Simulation summary

Within r²SCAN+SOC, dizirconium carbide (P-3m1, trigonal) (lattice fixed to that of Ta$_{2}$C) is found to have a theoretical band gap of 0.00 eV.
Sr$_{3}$ZnO$_{4}$ (Cmmm, orthorhombic) was studied in PBE0-1/3, where its theoretical band gap equals 4.94 eV.
Within GW (G₀W₀@r²SCAN), K$_{2}$H$_{2}$S (C2/c, monoclinic) is found to have a theoretical band gap of 6.15 eV.
Within HSE06, Rb$_{2}$AcYTe$_{4}$ (P2/m, monoclinic) is found to have a theoretical band gap of 2.28 eV.
Within HSE06+D3(BJ), GeSbSe$_{3}$ (R-3, rhombohedral) (uniaxial strain ε = +0.5% along [1-100]) is found to have a theoretical band gap of 0.36 eV.
In experiments on unstrained SiO2 (phase not stated), the band gap is 9.0 eV (indirect). Within HSE06, silica (P2$_{1}$/c, monoclinic) (ε$_{biax}$ = -2.4% in the (001) plane, all other strains zero) is found to have a theoretical band gap of 7.68 eV.
ScRuGe (P-62m, hexagonal) was studied in HSE06, where its theoretical band gap equals 0.00 eV.
Within revM11, Pb$_{3}$ZnS$_{2}$Se$_{2}$ (R3m, rhombohedral) is found to have a theoretical band gap of 5.32 eV.
SrCa$_{2}$PbTe$_{2}$Se$_{2}$ (P2/m, monoclinic) was studied in GLLB-SC, where its theoretical band gap equals 3.62 eV.
ordered Ga$_{0.75}$Al$_{0.25}$As$_{0.75}$Sb$_{0.25}$ (Amm2, orthorhombic) was studied in HSE06, where its theoretical band gap equals 0.99 eV.
Within PBEsol, InGa$_{2}$P$_{3}$ (P3m1, trigonal) (under biaxial strain of +1.6% in the (0001) plane) is found to have a theoretical band gap of 0.84 eV.
Within HSE06, Ta2Pb (I4/mmm) is found to have a theoretical band gap of 0.00 eV.
ordered In$_{0.375}$Ga$_{0.625}$P$_{0.25}$As$_{0.75}$ (R3m, rhombohedral) (at a pressure of 2 GPa) was studied in r²SCANh+SOC, where its theoretical band gap equals 0.84 eV.
Within PBEsol, Li$_{2}$ThGeSe$_{4}$ (P2/m, monoclinic) is found to have a theoretical band gap of 0.86 eV.
Within LDA, HfSn2Se5Te (Cm) is found to have a theoretical band gap of 0.00 eV.
Within HSE06, ScCo$_{2}$BSi (I4mm, tetragonal) is found to have a theoretical band gap of 0.00 eV.
Within HSE06, Ti$_{2}$VMoC$_{4}$ (R3m, rhombohedral) is found to have a theoretical band gap of 0.00 eV.
In experiments on GeP (C2/m), the band gap is 0.9 eV. germanium phosphide (R3m, rhombohedral) was studied in optB88-vdW, where its theoretical band gap equals 0.00 eV.
Ta$_{3}$MoZn$_{2}$C$_{2}$ (P3m1, trigonal) was studied in HSE06, where its theoretical band gap equals 0.00 eV.
ordered Mg$_{0.5}$Zn$_{0.5}$Se (P-4m2, tetragonal) (+1.5% shear deformation between [100] and [001]) was studied in GW (G₀W₀@HSE06), where its theoretical band gap equals 3.55 eV.
Experiment gives MgO (Fm-3m) a band gap of 7.8 eV (rock-salt, approximate). MgO (Fm-3m) was studied in CAM-B3LYP, where its theoretical band gap equals 9.98 eV.
RhAsSe (Pca2$_{1}$, orthorhombic) (lattice fixed to that of RhAsS) was studied in r²SCAN, where its theoretical band gap equals 1.14 eV.
Within r²SCAN+D4, ordered Hg$_{0.25}$Zn$_{0.75}$S$_{0.75}$Te$_{0.25}$ (R3m, rhombohedral) is found to have a theoretical band gap of 0.00 eV.
Al$_{5}$P$_{3}$Bi$_{2}$ (R3m, rhombohedral) was studied in r²SCAN+D4, where its theoretical band gap equals 0.00 eV.